r2SCAN+rVV10 gives monoclinic Cs2 Rb1 Se4 U1 (P2/m) an average volume per atom of 36.7 A^3/atom.

r2SCAN+rVV10 predicts that orthorhombic H8 K1 N3 (C222_1) has an average volume per atom of 8.9 A^3/atom.

DFT (r2SCAN) predicts that CoRh4Zn2Ge (P4/mmm) has an average volume per atom of 13.2 A^3/atom.

r2SCAN+rVV10 predicts that tetragonal Au4 Sb3 Sn1 Sr2 (P-4m2) has an average volume per atom of 25.2 A^3/atom.

r2SCAN+U gives tetragonal Ag1 Cu1 O4 P1 (I-4) an average volume per atom of 12.9 A^3/atom. When Ag1 Cu1 O4 P1 (P21/c) is measured, the volume is 11.65 Å³/atom (293 K, diffraction).

DFT (r2SCAN) predicts that triclinic Bi13 La3 O48 Ti12 (P1) has an average volume per atom of 12.8 A^3/atom.

DFT (r2SCAN) predicts that CoGe13Si17P (P1) has an average volume per atom of 20.9 A^3/atom.

DFT (r2SCAN) gives tetragonal In1 La2 Sn8 (P4/mmm) an average volume per atom of 28.9 A^3/atom.

r2SCAN+rVV10 gives C15 CsBi2 an average volume per atom of 37.9 A^3/atom.

DFT (r2SCAN) predicts that orthorhombic Ni1 S3 Tl1 U1 (Cmcm) has an average volume per atom of 23.3 A^3/atom.

r2SCAN+rVV10 predicts that monoclinic I6 Sn1 Sr2 (C2/m) has an average volume per atom of 44.0 A^3/atom.

DFT (r2SCAN) gives CsWF7 (Pa-3) an average volume per atom of 16.7 A^3/atom.

DFT (r2SCAN) predicts that YCo3Ga2 (Cmmm) has an average volume per atom of 15.0 A^3/atom. Experiment gives YCo3Ga2 (P6/mmm) a volume of 15.18 Å³/atom (diffraction).

DFT (r2SCAN) gives orthorhombic Ag2 In4 Mg5 (Pbam) an average volume per atom of 21.2 A^3/atom.

DFT (r2SCAN) predicts that orthorhombic Cs1 Cu1 K2 O2 (Pnnm) has an average volume per atom of 23.3 A^3/atom.

DFT (r2SCAN) predicts that tetragonal Ge4 La2 Pt1 Ru3 (P-4m2) has an average volume per atom of 18.9 A^3/atom.